{"formula": "monoclinic NiFeBa₄O₈", "sg": "Pc", "case": "+2.25% (001) biaxial strain", "xc": "DFT-PBE", "lattice constant a [Å]": 6.260, "lattice constant b [Å]": 7.882, "lattice constant c [Å]": 11.30, "density [g/cm³]": 5.380, "mean distance to the nearest neighbour [Å]": 2.050, "shortest distance from Fe to its first shell of neighbours [Å]": 1.784}
{"formula": "rhombohedral Sn₃Pb₄S₅Se₂", "sg": "R3m", "case": "-1% (0001) biaxial strain", "xc": "DFT-PBE", "lattice constant a [Å]": 4.200, "lattice constant c [Å]": 73.48, "density [g/cm³]": 6.671, "mean distance to the nearest neighbour [Å]": 2.967, "shortest distance from S to its first shell of neighbours [Å]": 2.928, "longest distance from S to its first shell of neighbours [Å]": 3.003}
{"formula": "hexagonal TaInSe₄", "sg": "P6̄m2", "case": "at 0.5 GPa", "xc": "r2SCAN+D3(BJ)", "volume [Å³/atom]": 23.3}
{"formula": "orthorhombic TiZrGe₂Si₂", "sg": "F222", "case": "-0.75% (001) biaxial strain", "xc": "PET-OMat-S (machine-learned potential)", "energy relative to the unstrained cell [meV/atom]": 1.410, "mean in-plane stress, positive in tension [GPa]": -1.829}
{"formula": "CsCl-type ruthenium monosilicide", "case": "under uniaxial strain of -1.5% in the [001] direction", "xc": "PET-MAD-S 1.6 (machine-learned potential)", "energy relative to the unstrained cell [meV/atom]": 3.488, "uniaxial stress, positive in tension [GPa]": -5.992}
{"formula": "monoclinic Al₂GaInN₄", "sg": "Pm", "xc": "DFT-PBEsol", "remark": "without LO-TO splitting", "top optical phonon [cm-1]": 721}
{"formula": "monoclinic CoIr₇Ti₄", "sg": "C2/m", "case": "at 10 GPa", "xc": "DFT-PBEsol", "lattice constant a [Å]": 8.481, "lattice constant b [Å]": 5.042, "lattice constant c [Å]": 8.718, "density [g/cm³]": 15.17, "mean distance to the nearest neighbour [Å]": 2.560, "shortest distance from Ir to its first shell of neighbours [Å]": 2.367}
{"formula": "cubic CoAl", "sg": "Pm3̄m", "case": "constrained to the TiCo lattice", "expt.": "unstrained CoAl (Pm-3m): Debye temperature = 630 K (calorimetric, adiabatic low-temperature calorimetry)", "xc": "DFT-PBEsol", "remark": "doubtful", "elastic Debye temperature [K]": 538.4}